r²SCAN run on Sr₂ZnTeO₆ (C2/m, monoclinic) finished: calculated energy band gap = 2.44 eV [expt.: band gap = 4.14 eV (powder, 298 K, diffuse reflectance)]
HSE06 run on Li8RhO6 (R-3) finished: calculated energy band gap = 1.75 eV
r²SCAN run on MoAs (P6̄m2, hexagonal) finished: calculated energy band gap = 0.00 eV
HSE06 run on Ba₄P₂O (P2₁/c, monoclinic) finished: calculated energy band gap = 1.70 eV
r²SCANh run on NaTlS₂ (R3̄m, rhombohedral) finished: calculated energy band gap = 1.60 eV
r²SCAN run on BaBi₂Nb₂O₉ (I4/mmm, tetragonal) finished: calculated energy band gap = 1.90 eV [expt.: band gap = 3.3 eV (powder, UV-visible absorption edge)]
HSEsol run on ordered Ga₀.₂₅Al₀.₇₅As (P4̄3m, cubic) finished: calculated energy band gap = 1.89 eV [expt.: Ga0.25Al0.75As (alloy, F-43m): band gap = 2.0 eV (300 K, indirect, Schottky barrier photoresponse)]
r²SCAN run on Sc₄AsS₄ (I4/m, tetragonal) finished: calculated energy band gap = 0.00 eV
HSE06 run on YGaTeO₆ (P3̄1c, trigonal) finished: calculated energy band gap = 5.32 eV
HSE06 run on CuIn₅S₈ (P4̄2m, tetragonal) finished: calculated energy band gap = 1.54 eV [expt.: CuIn5S8 (alloy, Fd-3m): band gap = 1.3 eV (optical absorption)]
HSE06 run on CaAl₂Ge₂O₈ (P3̄, trigonal) finished: calculated energy band gap = 5.67 eV
HSE06 run on Pb₃MoO₆ (C2/c, monoclinic) finished: calculated energy band gap = 3.15 eV
r²SCAN run on Mn₃OF₅ (C2/m, monoclinic) finished: calculated energy band gap = 1.18 eV
HSE06 run on CaGeO₃ perovskite (Pnma, orthorhombic) finished: calculated energy band gap = 3.91 eV
HSE06 run on YAlN₂ (Pmc2₁, orthorhombic) finished: calculated energy band gap = 2.66 eV
HSE06 run on Zn₂In₂O₅ (R3m, rhombohedral) finished: calculated energy band gap = 2.47 eV [expt.: Zn2In2O5 (phase not stated): band gap = 2.9 eV (3.6e+20 carriers per cm³)]